Benchmark for sursassite Mn2Al3Si3O11(OH)3

Volume: expt.: 9.33 Å³/atom (diffraction) | calculated: optB88-vdW 9.24 Å³/atom; PBEsol, at 300 K with vibrations, on the crystal relaxed again in that 9.14 Å³/atom; PBEsol 9.05 Å³/atom; LAK 9.22 Å³/atom; HSE06 9.12 Å³/atom; revTPSS 9.19 Å³/atom; PBE 9.38 Å³/atom; LDA 8.72 Å³/atom; r2SCAN+U, at 300 K with vibrations 9.22 Å³/atom; BEEF-vdW 9.47 Å³/atom; SCAN 9.02 Å³/atom; r2SCAN 9.08 Å³/atom; PBE0 9.11 Å³/atom; r2SCAN+D4 9.01 Å³/atom